Calculated properties

[PBEsol] Sc2SeP in R-3m: lowest optical phonon at the zone centre (negative if imaginary) = 177.1 cm⁻¹
[SCAN+rVV10] Tl2MgGeS4 in I-42m: volume = 23.9 Å³ per atom
[LDA (VWN)] TiGaN2 in P4/mmm (remark: doubtful: it includes the strain energy of another functional's geometry): energy of mixing from GaN and TiN in the Fm-3m structure = 164.9 meV/atom
[PBEsol] Ca2CdO3 in P-3m1: formation energy = -2.41 eV per atom
[B3PW91] MgGeP2O8 in C2/m, -1% uniaxial strain along [001]: calculated smallest direct gap = 5.848 eV
[r2SCAN] InAgCu2Sn8 in I4/mmm: lowest optical phonon at the zone centre (negative if imaginary) = 28.92 cm⁻¹
[r2SCAN+D3(BJ)] 1T-PdSe2 in P-3m1, at 1 GPa: volume = 19.4 Å³ per atom [expt.: PdSe2 (Pbca) at ambient pressure: volume = 21.20 Å³/atom (diffraction)]
[PET-OMat-S+D3(BJ) (machine-learned potential)] Ba2SeH2 in I4/mmm, +1% biaxial strain in the (100) plane: volume = 24.2 Å³ per atom
[EV93] MgZnS2 in I-42d: mean electronic relative permittivity = 4.404, long-wavelength refractive index (mean over directions) = 2.099, birefringence (extraordinary less ordinary index) = 0.015
[r2SCAN+SOC] Zr2AgAl in P4/mmm, +1.5% uniaxial strain along [110]: mean Fermi velocity = 3.596 10⁵ m/s, energy relative to the unstrained cell = 1.400 meV/atom, uniaxial stress, positive in tension = 1.570 GPa
[GAM] PtTeCl2 in P-1: mean electron effective mass = 0.55 electron masses
[r2SCAN] ordered InAs0.8Sb0.2 in R3m, at 2 GPa: lowest optical phonon at the zone centre (negative if imaginary) = 27.31 cm⁻¹
[PBEsol] V3FeO6 in R3 (remark: doubtful: it relaxed to a cell whose proportions differ from the given one's by over 8%): energy of mixing from Fe2O3 and V2O3 in the R-3c structure = -37.13 meV/atom, Poisson's ratio (Hill average) = 0.328, longitudinal speed of sound in a polycrystal = 7.681 km/s, transverse speed of sound in a polycrystal = 3.890 km/s, elastic Debye temperature = 612.3 K
[TASK] PdHgF6 in R-3 (remark: doubtful): hole mass (harmonic mean over directions) = 3.132 m_e
[PBEsol] nickel monoaluminide in Pmmn: density = 5.835 g/cm³, mean distance to the nearest neighbour = 2.442 Å, lattice constant a = 2.698 Å, lattice constant b = 3.589 Å, lattice constant c = 5.036 Å, mean distance from the Al site to its 6 nearest neighbours = 2.468 Å [expt.: NiAl (B2, Pm-3m): density = 5.9 g/cm³ (approximate)]
[r2SCAN] HfCuAl2 in C2/m: lattice constant a = 5.666 Å, lattice constant b = 5.660 Å, lattice constant c = 3.950 Å, density = 7.760 g/cm³, mean distance to the nearest neighbour = 2.812 Å, mean distance from Hf to its 12 nearest neighbours = 2.819 Å
[HSE06] Sr3GeO in Imma: calculated smallest direct gap = 0.583 eV, hole mass (harmonic mean over directions) = 0.123 m_e
[r2SCAN] ZnCuAl in Ama2, on the lattice of AuCuAl: density of states within about 0.2 eV of the Fermi level = 0.192 states/eV per atom, Drude plasma energy (mean over directions) = 4.981 eV, resistivity times mean free path, ρλ (mean over directions) = 18.72 10⁻¹⁶ Ω m²
[HSE06] HfRhPdZn in I-4m2, on the lattice of HfRhNiZn: density of states within about 0.2 eV of the Fermi level = 0.238 states/eV per atom, mean Fermi velocity = 8.184 10⁵ m/s
[r2SCAN] Sr2AuP in R3m: formation energy = -1.01 eV per atom
[TASK] CdHgZnTe3 in Imm2: calculated band gap = 1.14 eV
[MACE-MPA-0+D3(BJ) (machine-learned potential)] ordered In0.8Al0.2As in I-4m2: volume = 27.4 Å³ per atom
[AM05] AgCu4 in I4/m: density of states within about 0.2 eV of the Fermi level = 0.292 states/eV per atom
[PBEsol] ordered CuIn0.5Ga0.5W2O8 in C2 (remark: doubtful): mean electron effective mass = 1.81 electron masses
[SevenNet-l3i5 (machine-learned potential)] Ba2MgIn3 in Cm: shear modulus (Hill average) = 11.48 GPa, Young's modulus (Hill average) = 30.41 GPa, Poisson's ratio (Hill average) = 0.324, longitudinal speed of sound in a polycrystal = 2.882 km/s, transverse speed of sound in a polycrystal = 1.471 km/s, elastic Debye temperature = 152.1 K
[PBEsol] ScHfV2P2 in I4mm: density of states within about 0.2 eV of the Fermi level = 0.388 states/eV per atom, shear modulus (Hill average) = 101.8 GPa, Young's modulus (Hill average) = 255.6 GPa, elastic constant C11 = 255.6 GPa, elastic constant C12 = 156.9 GPa, elastic constant C13 = 100.3 GPa
[r2SCAN] Sr2MgAl in P4mm (remark: without LO-TO splitting): highest zone-center phonon frequency = 204 cm⁻¹
[r2SCAN] Ga3AlNSb3 in Pmm2: density of states within about 0.2 eV of the Fermi level = 0.129 states/eV per atom
[r2SCAN] Ta2W3CN4 in P-6m2, on the lattice of Ta2Nb3CN4: density of states within about 0.2 eV of the Fermi level = 0.372 states/eV per atom
[PBEsol] SrYAl4 in I-4m2 (remark: without LO-TO splitting): highest zone-center phonon frequency = 400 cm⁻¹
[PBEsol] palladium silicide in R-3m: formation energy = -0.66 eV per atom [expt.: Pd2Si (P-62m): formation enthalpy = -240.2 kJ/mol]
[r2SCAN+D4] ordered AlP0.875As0.125 in F-43m: formation energy = -0.72 eV per atom